At the PBEsol level, tetragonal ordered Na0.5Li0.5H in P4/mmm, #123 ((001) biaxial strain, ε = -1%) shows a volume of 11 Å³ per atom.

At the SevenNet-l3i5 (machine-learned potential) level, monoclinic K2PbSnO3 in C2, #5 ((001) biaxial strain, ε = +2%) shows an energy relative to the unstrained cell of 1.801 meV/atom and a mean in-plane stress, positive in tension of 0.615 GPa.

At the rSCAN level, monoclinic SiCO4 in P2_1, #4 shows a formation energy of -2.0 eV per atom.

According to MS2, hexagonal TaWCo6 in P-6m2, #187 (uniaxial strain ε = -3% along [0001]) has a calculated band gap of 0.0 eV.

According to PBEsol, monoclinic ordered Sc0.5In0.5N in Cm, #8 (uniaxial strain ε = -1.2% along [100]) has a longest distance from In to its first shell of neighbours of 2.341 Å and a mean transverse strain of 0.357 %.

At the r²SCAN level, a sheet of Ge2SSe shows an electron affinity of 3.3 eV.

Experimentally, RbCl (Fm-3m) has a volume of 35.60 Å³/atom (diffraction). According to PBEsol, B2 rubidium chloride has a volume of 29 Å³ per atom.

At the r²SCAN level, hexagonal K5CuSe3 in P-62m, #189 (remark: doubtful) shows a hole mass (harmonic mean over directions) of 4.964 m_e.

According to LDA, L12 TiPt3 in Pm-3m, #221 has an elastic constant C44 of 162.5 GPa, a Poisson's ratio (Hill average) of 0.301, a longitudinal speed of sound in a polycrystal of 5.034 km/s, a transverse speed of sound in a polycrystal of 2.687 km/s and an elastic Debye temperature of 366.2 K.

According to PBE+D3(BJ), monoclinic ZrCl4 (zirconium(IV) chloride) in P2/c, #13 (remark: doubtful) has an electron effective mass of 3.16 electron masses.

Measurements on GaP (cubic, F-43m) find a bulk modulus of 89 GPa. At the LDA level, hexagonal GaP (gallium(III) phosphide) in P6_3/mmc, #194 shows a bulk modulus of 45 GPa.

According to PBE, rhombohedral Li2NbPO6 in R3, #146 has a calculated smallest direct gap of 3.288 eV.

According to r²SCAN, a two-dimensional crystal of BN (boron nitride) has an electron affinity of 0.8 eV.

According to rigid-ion Morse (force field), tetragonal ordered Mg0.5Zn0.5O in P-4m2, #115 ((001) biaxial strain, ε = -2%) has a volume of 12 Å³ per atom.

At the LDA level, trigonal ordered Si0.5Ge0.25Sn0.25 in P3m1, #156 (uniaxial strain ε = +0.8% along [11-20]) shows a density of states within about 0.2 eV of the Fermi level of 0.067 states/eV per atom.

Experimentally, Co (Fm-3m) has a saturation moment per atom of 1.7 μB (fcc, bulk phase value). At the LDA level, β-cobalt shows a magnetic moment of 1.6 μB per atom.